Simulation summary

DFT (LDA) run on tetragonal Pd₃Ag₃Au₂ (P4mm, #99) finished: calculated band-gap energy = 0.00 eV
SCAN run on spinel Cr₂CuSe₄ finished: calculated band-gap energy = 0.00 eV [expt.: band gap = 0 eV (spinel, metallic, no gap)]
LDA (VWN) run on rhombohedral TaS₂ (R3̄m, #166) finished: density of states within about 0.2 eV of the Fermi energy = 0.499 states/eV per atom, average band velocity magnitude at EF = 5.197 10⁵ m/s
DFT (LDA) run on Ge5SSeTe3 (Cm) finished: hole eff. mass (directional harmonic avg.) = 0.250 m_e
HSE06@PBE run on hexagonal Ga₂InN₃ (P6₃mc, #186), +2% uniaxial strain along [11-20] finished: calculated direct band gap = 1.579 eV
DFT-PBE run on orthorhombic Al₅Nb₃ (Pmmm, #47) finished: density of states within about 0.2 eV of the Fermi energy = 0.518 states/eV per atom
MACE-MPA-0+D3(BJ) (machine-learned potential) run on trigonal ZrHfS₃Se (P3m1, #156), +2% uniaxial strain along [0001] finished: lowest zone-centre optic mode frequency (negative when imaginary) = 21.18 1/cm
PET-MAD-S 1.6 (machine-learned potential) run on anatase TiO₂, +3% biaxial strain in the (001) plane finished: V/N = 11.6 Å^3/atom [expt.: unstrained TiO2 (I41/amd): volume = 11.35 Å³/atom (298 K, diffraction)]
B3LYP run on orthorhombic ordered Zr₀.₂₅Hf₀.₇₅O₂ (Cmmm, #65) finished: calculated band-gap energy = 5.76 eV
DFT-r2SCAN run on trigonal Al₂TaTi₅C₄ (P3m1, #156) finished: density of states within about 0.4 eV of the Fermi energy = 0.311 states/eV per atom
HSE06@PBE run on monoclinic GaAlIn₂O₆ (Cm, #8), +1.6% biaxial strain in the (001) plane finished: calculated direct band gap = 3.387 eV
PBE+D3(BJ) run on tetragonal MnI₂ (P4/mmm, #123) (remark: not the ground state) finished: V/N = 42.2 Å^3/atom
non-SCC DFTB (tight binding) run on SiO2 (Fd-3m), +0.5% biaxial strain in the (111) plane finished: lowest zone-centre optic mode frequency (negative when imaginary) = -93.49 1/cm
DFT-PBE run on trigonal TaK₃Sb₂O₉ (P3̄m1, #164) finished: calculated band-gap energy = 0.24 eV
PBEsol+D3(BJ) run on trigonal Sn₂CSi (P3m1, #156), at 4.5 GPa finished: density of states within about 0.2 eV of the Fermi energy = 0.180 states/eV per atom, average band velocity magnitude at EF = 3.908 10⁵ m/s
BLYP run on hcp Li (P63/mmc) finished: basal-plane resistivity scaling figure of merit (ρ0λ) = 9.197 10⁻¹⁶ Ω m², c-axis resistivity scaling figure of merit (ρ0λ) = 9.727 10⁻¹⁶ Ω m², E − E_bcc = -4.01 meV atom⁻¹
DFT-r2SCAN run on GeSnS4, sheet finished: ionisation energy = 6.76 eV
DFT-PBEsol run on monoclinic FeRuTe₄ (P2/m, #10) finished: enthalpy of formation = -0.30 eV atom⁻¹
DFT-r2SCAN run on orthorhombic Si₂GeO₆ (C222, #21), +2% biaxial strain in the (001) plane, other dimensions held finished: average nearest-neighbor distance = 1.637 Å, shortest Ge nearest-neighbour distance = 1.741 Å, maximum distance from Ge to its first-shell neighbors = 1.741 Å
DFT-PBEsol run on tetragonal ordered AlSb₀.₅As₀.₅ (P4̄m2, #115) finished: C13 = 46.39 GPa, C33 = 91.85 GPa, C44 = 42.20 GPa, Poisson's ratio (Hill) = 0.272, empirical-model Hv = 5.010 GPa, longitudinal sound speed in the polycrystalline material = 5.145 km/s
Stillinger-Weber (force field) run on monoclinic ordered CdSe₀.₂₅Te₀.₇₅ (Pm, #6) finished: V/N = 32.3 Å^3/atom
DFT-PBEsol run on tetragonal CdCuNaTe₂ (P4̄m2, #115) finished: C11 = 67.99 GPa, C12 = 22.32 GPa, C13 = 31.88 GPa, C33 = 66.62 GPa, C44 = -1.07 GPa
PET-OMat-S (machine-learned potential) run on rhombohedral LiErH₂F₂ (R3m, #160), at 8 GPa finished: V/N = 10.6 Å^3/atom
WC run on cubic ordered Mg₀.₇₅Cd₀.₂₅O (Pm3̄m, #221), +2% biaxial strain in the (110) plane, other dimensions held finished: calculated direct band gap = 2.508 eV
DFT-r2SCAN run on orthorhombic Ni₇Fe₃Mn₂ (Fmmm, #69), +1% biaxial strain in the (001) plane finished: density of states within about 0.4 eV of the Fermi energy = 0.648 states/eV per atom, spin polarization P close to the Fermi level = -52.60 %, max. atomic spin moment ms = 3.404 μB
HSE06@PBE run on zinc-blende GeC (F-43m) finished: calculated direct band gap = 4.269 eV
PET-MAD-S 1.6 (machine-learned potential) run on monoclinic In₃PAsSb (Cm, #8), +1.5% biaxial strain in the (001) plane finished: V/N = 29.9 Å^3/atom
DFT-PBE run on monoclinic Ga₃In₂P₂As₃ (Cm, #8) finished: electron effective mass = 0.04 m_e
MACE-MPA-0 (machine-learned potential) run on SiC (Cm) finished: V/N = 10.8 Å^3/atom [expt.: SiC (R3m): volume = 10.33 Å³/atom (diffraction)]
DFT (LDA) run on cubic SrTiO3 (Pm-3m), -3% uniaxial strain along [111] finished: E_strain = 10.29 meV atom⁻¹, uniaxial tensile stress (negative in compression) = -9.368 GPa
SevenNet-0 (machine-learned potential) run on orthorhombic ScBaO₂I (Cmcm, #63) (remark: without LO-TO splitting) finished: maximum zone-center phonon frequency (no LO-TO splitting) = 577 1/cm
PBEsol+D3 run on Zn2PBr (P3m1), on the lattice of Zn2PCl finished: calculated band-gap energy = 0.00 eV